{"formula": "orthorhombic ordered Sc0.6Ga0.2In0.2N", "sg": "Imm2, #44", "xc": "PET-OMat-S+D3(BJ) (machine-learned potential)", "formation energy per atom [eV atom⁻¹]": -1.2}
{"formula": "cubic TiNi4Au", "sg": "F-43m, #216", "xc": "r2SCAN-L", "density of states N(E) averaged over approximately E_F ± 0.2 eV [states/eV per atom]": 0.661}
{"formula": "hexagonal Cu2SbTe", "sg": "P-6m2, #187", "xc": "DFT (r2SCAN)", "cell parameter a [Å]": 4.179, "length of lattice vector c [Å]": 5.277, "ρ_calc [g/cm3]": 7.834, "average nearest-neighbor distance ⟨d_NN⟩ [Å]": 2.651}
{"formula": "cubic ZrRuFeSn", "sg": "F-43m, #216", "case": "+2.4% [110] uniaxial strain", "xc": "DFT (PBEsol)", "lowest q = 0 optical phonon frequency ν_opt (minus sign if imaginary) [cm⁻¹]": 180.9}
{"formula": "Ag2HgSiO4", "sg": "I-42m", "xc": "hybrid DFT (HSE06)", "formation energy per atom [eV atom⁻¹]": -1.1}
{"formula": "cubic ZrPdSn", "sg": "F-43m, #216", "case": "biaxial ε_∥ = -1%, (111) plane", "xc": "optB88-vdW", "E(ε) − E(0) [meV atom⁻¹]": 3.029, "average in-plane stress (tensile positive) [GPa]": -2.281}
{"formula": "Ni3N", "sg": "P6322", "xc": "hybrid DFT (HSE06)", "atomic volume [Å^3/atom]": 10}
{"formula": "Zn6TiO8", "sg": "Fm-3m", "xc": "LDA+U", "electron effective mass [m₀]": 0.26}
{"formula": "tetragonal Cu2As", "sg": "P4/nmm, #129", "xc": "hybrid DFT (HSE06)", "atomic volume [Å^3/atom]": 14, "experiment": "volume 14.21 Å³/atom (diffraction)"}
{"formula": "rhombohedral Ca2LaTaO6", "sg": "R-3, #148", "xc": "GAM", "computed minimum direct band gap [eV]": 3.753}
{"formula": "cubic Mg6GeO8", "sg": "Fm-3m, #225", "case": "(001) plane strained biaxially by -4.5%, remaining dimensions unchanged", "xc": "r2SCAN0", "computed minimum direct band gap [eV]": 7.985}
{"formula": "cubic GaCu3", "sg": "Pm-3m, #221", "xc": "DFT (LDA)", "density of states N(E) averaged over approximately E_F ± 0.2 eV [states/eV per atom]": 0.280, "average electron speed at the Fermi level [10⁵ m/s]": 11.12}
{"formula": "cubic Fe3Ge", "sg": "Fm-3m, #225", "case": "-2.4% [111] uniaxial strain", "xc": "DFT (PBEsol)", "net magnetic moment μ [Bohr magnetons per atom]": 1.3, "experiment": "unstrained Fe3Ge (Fm-3m): saturation moment per atom 1.323 μB (saturation magnetisation)"}
{"formula": "rhombohedral ordered Cd0.2Zn0.8S", "sg": "R3m, #160", "xc": "PET-OMAD-S (machine-learned potential)", "isotropic shear modulus μ (Hill approximation) [GPa]": 28.77, "polycrystalline Young's modulus (Hill) [GPa]": 76.07, "elastic stiffness coefficient c11 [GPa]": 110.0, "elastic stiffness coefficient c12 [GPa]": 54.25, "elastic stiffness coefficient c13 [GPa]": 44.56, "elastic stiffness coefficient c33 [GPa]": 136.2}
{"formula": "monoclinic PtGeS2Se", "sg": "C2/m, #12", "xc": "r2SCAN+rVV10", "formation energy per atom [eV atom⁻¹]": -0.4}
{"formula": "Ba2OsBiO6", "sg": "R-3", "case": "-1.5% uniaxial strain along [1-100]", "xc": "r2SCAN+D3(BJ)", "remark": "not the ground state", "largest on-site spin moment [Bohr magnetons]": 1.622}